Calculated properties

B4P3N in P-43m | PBE | crystal density 3.052 g/cm^3 | ⟨dNN⟩ 1.796 Å | lattice constant a 4.339 Å | mean nearest-neighbour (NN) distance of nitrogen for a coordination number of 4 1.708 Å | mean nearest-neighbour (NN) distance of phosphorus for a coordination number of 4 1.943 Å
Sr3CaSi8 in C222 | r2SCAN | crystal density 3.278 g/cm^3 | ⟨dNN⟩ 2.600 Å | lattice constant a 6.233 Å | cell length b 13.74 Å | unit-cell edge length c 6.242 Å | mean nearest-neighbour (NN) distance of strontium for a coordination number of 12 3.279 Å
Rb4Cl3F in Pm-3m | PBEsol | crystal density 2.975 g/cm^3 | ⟨dNN⟩ 3.194 Å | lattice constant a 6.389 Å | mean nearest-neighbour (NN) distance of fluorine for a coordination number of 6 3.194 Å | mean nearest-neighbour (NN) distance of chlorine for a coordination number of 6 3.194 Å
Ce3ZrO8 in Pm-3m | PBEsol | crystal density 7.068 g/cm^3 | ⟨dNN⟩ 2.261 Å | lattice constant a 5.316 Å | mean nearest-neighbour (NN) distance of cerium for a coordination number of 8 2.324 Å | mean nearest-neighbour (NN) distance of zirconium for a coordination number of 8 2.240 Å
HfSn2N4 in P21/m | r2SCAN | crystal density 6.816 g/cm^3 | ⟨dNN⟩ 2.040 Å | lattice constant a 8.361 Å | cell length b 3.467 Å | unit-cell edge length c 8.787 Å | β angle of the conventional unit cell 115.5 degrees
Nb3In in Pm-3n | PBE | crystal density 8.700 g/cm^3 | ⟨dNN⟩ 2.736 Å | lattice constant a 5.316 Å | mean nearest-neighbour (NN) distance of indium for a coordination number of 12 2.972 Å; vs expt.: a = 5.303 Å (experimental column of Table I)
SnSiGeO6 in P1 | PBE | crystal density 3.823 g/cm^3 | ⟨dNN⟩ 1.715 Å | lattice constant a 4.997 Å | cell length b 5.279 Å | unit-cell edge length c 5.848 Å | mean nearest-neighbour (NN) distance of silicon for a coordination number of 4 1.642 Å
Cs4Na3LiSi2O8 in P1 | PBE | crystal density 4.001 g/cm^3 | ⟨dNN⟩ 2.074 Å | lattice constant a 6.132 Å | cell length b 6.269 Å | unit-cell edge length c 8.866 Å | mean nearest-neighbour (NN) distance of lithium for a coordination number of 4 2.104 Å